DFT results

| crystal | space group | case | method | remark | result | expt. |
|---|---|---|---|---|---|---|
| C2H6Hg | P2_1/c, no. 14 | under +3.38% shear between [001] and [010] | HSE06+D3 | - | calculated electronic band gap 5.2 eV | - |
| Ca2PdCuP2 | P-6m2, no. 187 | (0001) plane strained biaxially by +2% | hybrid DFT (HSE06) | - | calculated electronic band gap 0.0 eV | - |
| HgCd3S2Se2 | R3m, no. 160 | - | PET-OMat-S (machine-learned potential) | - | bulk modulus 48 GPa | - |
| Ga3Al2P4Sb | Imm2 | +4.5% biaxial strain in the (001) plane | MN15 | - | calculated Eg^dir 2.496 eV | - |
| Sc2MnNi | P4/mmm, no. 123 | - | BEEF-vdW | - | DOS near EF (about ±0.2 eV) 0.963 states/eV per atom; Fermi velocity averaged over the Fermi surface 3.066 10⁵ m/s; near-EF spin polarization -37.12 %; maximum local spin moment 2.597 μB | - |
| IrNiCu2Ag3 | Cm, no. 8 | - | DFT-LDA | - | DOS near EF (about ±0.2 eV) 0.677 states/eV per atom | - |
| Rb2Na2AuBr2Cl | P2/m, no. 10 | - | hybrid DFT (HSE06) | - | average nearest-neighbor distance at the 6-coordinate Na site 3.274 angstrom | - |
| C18H4Br4N4S4 | P-1, no. 2 | at 2 gigapascals | rVV10 | doubtful | electron effective mass 0.89 m₀ | - |
| Sn5SSe5Te4 | P3m1, no. 156 | (0001) plane strained biaxially by -2% | rev-vdW-DF2 | - | DOS near EF (about ±0.4 eV) 0.403 states/eV per atom; strain energy 5.911 meV atom⁻¹; mean in-plane stress σ∥ (positive = tensile) -1.649 GPa | - |
| Ti2V2C3N | R-3m | - | MACE-MPA-0 (machine-learned potential) | - | lowest optical-branch frequency at the BZ center (negative for an imaginary mode) 149.8 1/cm | - |
| MgSrCaFeO6 | F-43m, no. 216 | - | PET-OMat-S (machine-learned potential) | - | lowest optical-branch frequency at the BZ center (negative for an imaginary mode) -237.4 1/cm | - |
| Ni3AuInBi | P-6m2, no. 187 | at the lattice parameters of Ni3CuInBi | DFT-LDA | - | DOS near EF (about ±0.2 eV) 0.459 states/eV per atom | - |
| CuAgSb2N4 | I-4, no. 82 | - | MACE-MPA-0 (machine-learned potential) | - | lowest optical-branch frequency at the BZ center (negative for an imaginary mode) 55.18 1/cm | - |
| Cd3Zn3Se5Te | P3m1, no. 156 | - | hybrid DFT (HSE06) | - | calculated electronic band gap 1.4 eV | - |
| Hf2Co3Ni4 | C2/m | - | PBEsol+SOC | - | DOS near EF (about ±0.2 eV) 0.949 states/eV per atom; maximum local spin moment 1.031 μB; magnitude of the largest atomic orbital magnetic moment 0.065 μB | - |
| Mg2ZnCoF8 | P-1, no. 2 | under +3.38% shear between [100] and [001] | DFT (PBEsol) | - | net spin moment 0.2 μ_B/atom | - |
| Cd2NF | Fd-3m | - | PET-MAD-S 1.6 (machine-learned potential) | - | bulk modulus 100 GPa | - |
| Ga4SbAs3 | Cm, no. 8 | - | B3LYP | - | calculated electronic band gap 0.8 eV | GaAs0.75Sb0.25 (alloy, F-43m): band gap 1.08 eV (film, 300 K, photoemission) |
| Zn3CdHgSeTe4 | Pm, no. 6 | - | HSEsol | - | calculated electronic band gap 0.7 eV | - |
| ScNbO4 | P-4m2, no. 115 | - | PET-OMat-S (machine-learned potential) | - | mean atomic volume 11 A^3/atom | - |
| Bi4STe5 | Cm, no. 8 | under +2.25% shear between [010] and [001] | r2SCAN+D3(BJ) | - | electron effective mass 0.17 m₀ | - |
| Au4Ga3Pb3 | P3m1, no. 156 | - | hybrid DFT (HSE06) | - | calculated electronic band gap 0.0 eV | - |
| Al4Se4TeS | Pmm2, no. 25 | (100) plane strained biaxially by -1.5% | DFT (PBEsol) | - | electron effective mass 0.31 m₀ | - |
| ScYSe3 | P2_1/m, no. 11 | at the lattice parameters of ScBiSe3 | SevenNet-l3i5 (machine-learned potential) | - | bulk modulus 29 GPa | - |
| Ni5Au2Sb | I4/mmm, no. 139 | at the lattice parameters of Ni5Mn2Sb | DFT-LDA | - | DOS near EF (about ±0.2 eV) 0.695 states/eV per atom | - |
| C18H4F4N4S4 | P-1, no. 2 | at 4.5 gigapascals | HSE06+D3 | - | mean atomic volume 10 A^3/atom | C18H4F4N4S4 (P-1) at ambient pressure: volume 12.15 Å³/atom (93 K, diffraction) |
| LuGaAl2O6 | P4/mmm, no. 123 | - | DFT (PBEsol) | - | formation enthalpy -2.4 eV atom⁻¹ | - |
| Ti2MoAl | P4/mmm, no. 123 | - | PBEsol+DMFT | - | largest screened d-shell local moment in the paramagnetic phase 0.082 μB; largest instantaneous d-electron local moment 1.728 μB; quasiparticle mass renormalization 1.129 | - |
| Co7MnNi2 | P3m1, no. 156 | - | MACE-MPA-0 (machine-learned potential) | - | Voigt–Reuss–Hill shear modulus 91.14 GPa; isotropic Young's modulus in the Voigt–Reuss–Hill (VRH) scheme 235.7 GPa; elastic tensor component C11 324.6 GPa; elastic tensor component C12 146.4 GPa; elastic tensor component C13 100.8 GPa; elastic tensor component C33 365.4 GPa | - |
| TlAsP2S6 | P2_1, no. 4 | - | DFT (r2SCAN) | - | formation enthalpy -0.3 eV atom⁻¹ | - |
| VW2 | P2_1/m, no. 11 | - | PET-OMat-S (machine-learned potential) | - | lowest optical-branch frequency at the BZ center (negative for an imaginary mode) 109.9 1/cm | - |
| BaCaHf2O6 | Fm-3m, no. 225 | - | DD-PBE0 | - | calculated electronic band gap 5.8 eV | - |